Simulation summary

Formula; Symmetry; Case; measured; Method; Result
Heusler YPd2Sn; -; at 10 GPa; YPd2Sn (Fm-3m) at ambient pressure: electron–phonon coupling constant = 0.7 (polycrystal, by McMillan's formula, inverted McMillan formula from Tc and the Debye temperature); PBEsol; "lowest optical phonon at the zone centre (negative if imaginary) 89.96 cm⁻¹; electron-phonon coupling constant λ 0.907; electrons' mean free path at 300 K 2.867 nm"
K2CdF6; Fm-3m, #225; -; -; LDA; lowest optical phonon at the zone centre (negative if imaginary) 71.43 cm⁻¹
InSiS3; P-31m, #162; -; -; PET-OMat-S+D3(BJ) (machine-learned potential); lowest optical phonon at the zone centre (negative if imaginary) 51.81 cm⁻¹
Mg4HfSiO8; F-43m, #216; -; -; PBEsol; "lowest optical phonon at the zone centre (negative if imaginary) 148.0 cm⁻¹; mean electronic relative permittivity 3.399; mean lattice thermal conductivity at 300 K 7.389 W/(m K); mean lattice thermal conductivity at 300 K with a single isotope of each element 7.444 W/(m K); long-wavelength refractive index (mean over directions) 1.844; birefringence (extraordinary less ordinary index) 0.000"
La6Cu2SiGeSe14; P3, #143; -3.6% uniaxial strain along [1-100], other dimensions held; -; PBEsol; lowest optical phonon at the zone centre (negative if imaginary) 43.43 cm⁻¹
BaAuInGa2; Imm2, #44; -; -; MACE-MPA-0 (machine-learned potential); lowest optical phonon at the zone centre (negative if imaginary) 48.40 cm⁻¹
Li2HgSiS2Se2; C2, #5; -; -; PBEsol; "lowest optical phonon at the zone centre (negative if imaginary) 46.80 cm⁻¹; mean electronic relative permittivity 6.346; long-wavelength refractive index (mean over directions) 2.519"
FrRbAg2Te2; P-3m1; at 1.5 GPa; -; AM05; lowest optical phonon at the zone centre (negative if imaginary) 37.65 cm⁻¹
ordered Zn0.5Hg0.5Te; P3m1, #156; -; -; r2SCAN; lowest optical phonon at the zone centre (negative if imaginary) 17.10 cm⁻¹
ordered ZnS0.75Se0.25; P-4m2, #115; -; -; r2SCAN; lowest optical phonon at the zone centre (negative if imaginary) 68.36 cm⁻¹
Mg8In; I4/mmm, #139; -; -; PBEsol; lowest optical phonon at the zone centre (negative if imaginary) 93.12 cm⁻¹
Ga3N2As; P3m1, #156; -; -; r2SCAN; lowest optical phonon at the zone centre (negative if imaginary) 47.14 cm⁻¹
YPd2Ge2; I4/mmm, #139; -; -; PBEsol; lowest optical phonon at the zone centre (negative if imaginary) 80.10 cm⁻¹
YCuOS; P4/nmm, #129; at 5 GPa; -; AM05; lowest optical phonon at the zone centre (negative if imaginary) 75.85 cm⁻¹
Cd2ZnSe3; I-4m2, #119; -; Cd2ZnSe3 (alloy, P63mc): thermal conductivity = 2.449 W/(m K) (295 K, photopyroelectric diffusivity and effusivity); PBEsol; "lowest optical phonon at the zone centre (negative if imaginary) 41.36 cm⁻¹; mean lattice thermal conductivity at 300 K 5.573 W/(m K); lattice thermal conductivity across the c axis at 300 K 6.020 W/(m K); mean lattice thermal conductivity at 300 K with a single isotope of each element 5.694 W/(m K)"
ZrInGa2; I-4m2, #119; -; -; MACE-MPA-0 (machine-learned potential); lowest optical phonon at the zone centre (negative if imaginary) 78.56 cm⁻¹
Mg4Nb2O9; P63/m, #176; -; -; SevenNet-l3i5+D3(BJ) (machine-learned potential); lowest optical phonon at the zone centre (negative if imaginary) -138.9 cm⁻¹
HfTi2Au; P4/mmm, #123; -; -; PET-OMat-S (machine-learned potential); lowest optical phonon at the zone centre (negative if imaginary) 77.67 cm⁻¹
AgInGa2; Pmm2, #25; -; -; PBEsol; lowest optical phonon at the zone centre (negative if imaginary) 46.69 cm⁻¹
HfSnPtSe6; R3, #146; at 4.5 GPa; -; HSE06+D3(BJ); lowest optical phonon at the zone centre (negative if imaginary) 17.11 cm⁻¹
V5Co; P4/mmm, #123; -; -; PET-OMat-S (machine-learned potential); lowest optical phonon at the zone centre (negative if imaginary) 94.43 cm⁻¹
alpha-quartz silicon dioxide; P3221, #154; -; -; LDA; lowest optical phonon at the zone centre (negative if imaginary) 131.5 cm⁻¹
Y2CN2O2; P-3m1, #164; -3% biaxial strain in the (0001) plane; -; r2SCAN; "lowest optical phonon at the zone centre (negative if imaginary) 117.2 cm⁻¹; mean lattice thermal conductivity at 300 K 12.91 W/(m K); lattice thermal conductivity across the c axis at 300 K 15.20 W/(m K); lattice thermal conductivity along the c axis at 300 K 8.336 W/(m K); mean lattice thermal conductivity at 300 K with a single isotope of each element 12.91 W/(m K)"
Y6TeS12; R-3, #148; -; -; r2SCAN; lowest optical phonon at the zone centre (negative if imaginary) 74.88 cm⁻¹
TiCr5; C2/m, #12; on the lattice of TiV5; -; r2SCAN; lowest optical phonon at the zone centre (negative if imaginary) 158.7 cm⁻¹
SrCuTeF; P4/nmm, #129; +2.4% uniaxial strain along [100]; -; r2SCAN; "lowest optical phonon at the zone centre (negative if imaginary) -28.22 cm⁻¹; mean electronic relative permittivity 6.060; long-wavelength refractive index (mean over directions) 2.462"
Ru2CoAl4; R-3m, #166; +2% uniaxial strain along [11-20]; -; r2SCAN; lowest optical phonon at the zone centre (negative if imaginary) 98.42 cm⁻¹
Cr2Pt3; I4/mmm, #139; -; -; PBEsol; lowest optical phonon at the zone centre (negative if imaginary) 72.36 cm⁻¹
La2PdZnAs2O2; P-4m2, #115; -0.8% uniaxial strain along [100]; -; PBEsol; lowest optical phonon at the zone centre (negative if imaginary) 63.28 cm⁻¹
Mg3BeTe4; P-43m; -; -; PET-OMat-S+D3(BJ) (machine-learned potential); lowest optical phonon at the zone centre (negative if imaginary) 52.33 cm⁻¹
In3Te4; R-3m; -0.75% uniaxial strain along [1-100]; -; r²SCAN+D3(BJ); lowest optical phonon at the zone centre (negative if imaginary) 16.78 cm⁻¹
RaAuSeF; P4/nmm; -1% biaxial strain in the (110) plane; -; r2SCAN; lowest optical phonon at the zone centre (negative if imaginary) -67.10 cm⁻¹